{"compound": "Sr2PdZn", "space_group": "R3m", "system": "(11-20) surface, 6.6 Å film", "method": "r²SCAN", "computed E_g [eV]": 0.00}
{"compound": "BaCo4P4Y", "space_group": "P4/mmm, No. 123", "system": "(101) surface plane, film thickness 3.5 Å", "method": "r²SCAN", "computed E_g [eV]": 0.00}
{"compound": "N3RhSr3", "space_group": "P63/m, No. 176", "system": "(0001) surface plane, film thickness 10.5 Å", "method": "HSE06", "remark": "doubtful", "computed E_g [eV]": 0.21}
{"compound": "Ag5Ba3", "system": "thin film exposing the (110) face, about 9 Å thick, with strontium in place of the outermost barium", "method": "AM05", "computed E_g [eV]": 0.00}
{"compound": "AsCuSr", "system": "thin film exposing the (11-20) face, around 8 Å in thickness, indices relative to the ordered structure's axes, outermost As exchanged for P", "method": "r²SCAN", "computed E_g [eV]": 0.55}
{"compound": "Sc2SeTe", "space_group": "P63/mmc, No. 194", "system": "(11-20) surface plane, film thickness 7.8 Å", "method": "HSE06", "computed E_g [eV]": 0.00}
{"compound": "O4SiSn", "space_group": "P63, No. 173", "method": "SCAN", "computed E_g [eV]": 3.84}
{"compound": "MgRh2Si", "space_group": "Cmcm", "system": "(001) surface, 17.5 Å film", "method": "HISS", "computed E_g [eV]": 0.00}
{"compound": "F2NpO2", "space_group": "R-3m, No. 166", "system": "freestanding sheet, layer count 3", "method": "HISS", "computed E_g [eV]": 5.40}
{"compound": "F6Na2Th", "space_group": "P-31m, No. 162", "system": "(11-20) surface plane, film thickness 11.3 Å", "method": "r2SCAN+D3(BJ)-ATM+SOC", "computed E_g [eV]": 6.93}
{"compound": "Ag4CuLa5", "space_group": "P4/mmm, No. 123", "system": "(110) surface plane, film thickness 5.2 Å", "method": "r²SCAN", "computed E_g [eV]": 0.00}
{"compound": "Cd2HgMgTe4", "space_group": "P1, No. 1", "method": "HSE06", "computed E_g [eV]": 1.33}
{"compound": "TlF", "space_group": "Pbcm", "system": "sheet, 1 layer", "method": "rev-vdW-DF2", "computed E_g [eV]": 3.60}
{"compound": "Zr2ZnN", "space_group": "Cmcm", "system": "(001) surface, 4.4 Å film", "method": "HSE06", "computed E_g [eV]": 0.00}
{"compound": "AlCNOTi4", "space_group": "Imm2, No. 44", "method": "r2SCAN+rVV10", "computed E_g [eV]": 0.00}
{"compound": "monoclinic GeO2", "space_group": "P21/c, No. 14", "method": "HSE06", "computed E_g [eV]": 4.14, "experiment": "GeO2 (rutile, P42/mnm): band gap = 4.68 eV (10 K, optical absorption)"}
{"compound": "AuCu2Ti", "space_group": "Fm-3m, No. 225", "method": "vdW-DF-cx", "computed E_g [eV]": 0.00}
{"compound": "Pt3W", "space_group": "P63/mmc, No. 194", "system": "(10-10) surface plane, film thickness 9.5 Å", "method": "r²SCAN", "computed E_g [eV]": 0.00}
{"compound": "Cl4OsSc4", "space_group": "C2/c, No. 15", "system": "(110) surface plane, film thickness 15.9 Å", "method": "HSE06", "computed E_g [eV]": 1.46}
{"compound": "NbPdTi2", "space_group": "P4/mmm, No. 123", "system": "(110) surface plane, film thickness 9.0 Å", "method": "r²SCAN", "computed E_g [eV]": 0.00}
{"compound": "GeSi3", "space_group": "Pmmn, No. 59", "method": "SCAN", "computed E_g [eV]": 0.77}
{"compound": "Al3CuRu2", "space_group": "Cmmm, No. 65", "method": "HSE06", "computed E_g [eV]": 0.00}
{"compound": "Y2Co3Ge", "space_group": "P63/mmc", "system": "(10-10) surface, 13.4 Å film", "method": "r²SCAN", "computed E_g [eV]": 0.00}
{"compound": "Ga3InSSe2Te", "space_group": "Pm, No. 6", "method": "evGW0@r2SCAN", "computed E_g [eV]": 1.85}